Calculated properties

[r2SCANh] Cu16Cd7PdSi8Te8S24 [Cm]: enthalpy of formation = -0.53 eV atom⁻¹
[r2SCAN+rVV10] monoclinic InTlS2 [C2/c]: bulk modulus B_0 = 25 GPa
[r2SCAN+rVV10] hexagonal Sn [P6_222]: cell volume per atom = 30.9 Å³ per atom; vs expt.: Sn (I41/amd): volume = 27.05 Å³/atom (diffraction)
[DFT (r2SCAN)] monoclinic Ni3CoSi4 [Pm], (011) face: meta-GGA (r2SCAN) adsorption energy for *O = -0.34 eV, meta-GGA (r2SCAN) adsorption energy for *N = -0.11 eV, E_ads(N) − E_ads(O) (r2SCAN) = 0.23 eV
[DFT (r2SCAN)] cubic PtKO3 [Pn-3], neutral O vacancy (VO), in the oxygen-rich limit: defect formation enthalpy ΔH_f = 2.03 eV
[DFT (r2SCAN)] monoclinic CuRb3F6 [P2_1/c]: calculated band gap = 2.34 eV
[hybrid DFT (HSE06)] rhombohedral SrHfB2O6 [R-3]: calculated band gap = 7.09 eV
[hybrid DFT (HSE06)] rhombohedral Hf3N4 [R-3m]: calculated smallest valence-to-conduction band separation at the same k-point = 2.68 eV, calculated band gap including spin-orbit coupling = 2.33 eV; vs expt.: Hf3N4 (cubic (c-Hf3N4), I-43d): band gap = 1.8 eV; Hf3N4 (cubic Th3P4 type, I-43d): band gap = 1.8 eV (nearly direct; spectroscopy combined with theory, soft X-ray spectroscopy)
[a hydrogen-like model (on r2SCAN+rVV10's band mass)] monoclinic Hf2CaSrO6 [P2_1/m], O-site F (FO) (remark: a hydrogen-like estimate): deepest defect transition level measured from the nearer of the VBM and CBM (HSE06) = 0.01 eV, HSE06 donor transition level of the dopant below the conduction-band minimum = 0.01 eV
[hybrid DFT (HSE06)] orthorhombic GaGe2P [Pmm2]: cell volume per atom = 21.8 Å³ per atom
[hybrid DFT (HSE06)] rhombohedral Ag4Ca4BAs3S12 [R3]: calculated smallest valence-to-conduction band separation at the same k-point = 3.61 eV
[r2SCAN+rVV10] tetragonal SnBe2GeP4 [I-4]: bulk modulus B_0 = 86 GPa
[DFT-PBEsol] rock-salt ThC [Fm-3m]: enthalpy of formation = -0.26 eV atom⁻¹; vs expt.: formation enthalpy = -123.8 kJ/mol (298 K, standard enthalpy of formation)
[DFT-PBEsol] cubic Os4Ti3Ge [Im-3m], (211) face: surface energy per unit area = 3.11 J/m2
[r2SCAN+rVV10] trigonal Cu2Dy3La3Si2S14 [P3]: shear modulus = 38 GPa, elastic modulus (E) = 97 GPa
[band alignment (HSE06, as a correction to r2SCAN+rVV10)] tetragonal ordered Cd0.5Zn0.5Se [P-4m2], (100) face: height of the HSE06 conduction band edge above the water reduction level at pH 7 = -0.24 eV, VBM offset below the O₂/H₂O redox level at pH 7 (HSE06) = 0.92 eV, lesser of the H₂ and O₂ evolution margins in neutral water at the lowest-energy facet with the HSE06 hybrid functional = -0.24 eV
[r2SCANh] TlAg14In6Ga7O28 [P-3]: cell volume per atom = 13.3 Å³ per atom
[DFT (r2SCAN)] orthorhombic ZnZr5ScSb [Immm]: average vacancy-set energy = 1.70 eV
[DFT (r2SCAN)] Hf2PdN [P4/nmm], (111) surface: vacuum work function = 3.56 eV
[DFT (r2SCAN)] triclinic MoSi14PN32 [P1]: maximum magnetic moment on an individual atom = 1.55 Bohr magnetons, saturation magnetization = 0.00 T, energy of the lowest non-ferromagnetic order relative to the ferromagnetic state = -2 meV per magnetic atom
[DFT (r2SCAN)] cubic Ru15WTi16 [Fm-3m], (331) face: surface energy per unit area = 3.05 J/m2
[DFT (r2SCAN)] LiCu4Cd10Ga5S20 [P2]: crystallographic density D_x = 4.49 g/cm^3, energy above the convex hull of competing phases = 24 meV/atom, cohesive energy per atom = 3.30 eV atom⁻¹
[DFT (r2SCAN)] monoclinic SnPbCa2Si2O10 [P2_1/m]: cell volume per atom = 13.4 Å³ per atom
[DFT (r2SCAN)] TiIrGe [Pnma]: crystallographic density D_x = 11.37 g/cm^3, energy above the convex hull of competing phases = -74 meV/atom, cohesive energy per atom = 6.01 eV atom⁻¹, electronic DOS g(E_F) = 0.77 per eV per atom
[r2SCAN+U+rVV10] monoclinic V2BeF12 [P2_1]: cell volume per atom = 10.9 Å³ per atom
[DFT (r2SCAN)] Pd5Cu2Ga [Pbam]: enthalpy of formation = -0.33 eV atom⁻¹
[DFT (r2SCAN)] cubic Al4Mo [Im-3m]: crystallographic density D_x = 3.33 g/cm^3, cohesive energy per atom = 4.05 eV atom⁻¹; vs expt.: Al4Mo (Cm): density = 4.287 g/cm³ (X-ray)
[r2SCAN+rVV10] triclinic HgOS [P1]: enthalpy of formation = -0.73 eV atom⁻¹
[DFT (r2SCAN)] triclinic MoTaSn4Ti14O40 [P-1]: crystallographic density D_x = 5.22 g/cm^3, energy above the convex hull of competing phases = 36 meV/atom, cohesive energy per atom = 6.36 eV atom⁻¹
[DFT-PBEsol] orthorhombic ReTa3 [Immm]: net magnetization = 0.00 μB/atom
[r2SCAN+rVV10] beta-Mg3As2 [P-3m1]: enthalpy of formation = -0.76 eV atom⁻¹; vs expt.: Mg3As2 (phase not stated): formation enthalpy = -88.8 kcal/mol (298 K)
[DFT (r2SCAN)] Hg4Hf5N4 [P63/mmc], (0001) surface: vacuum work function = 4.49 eV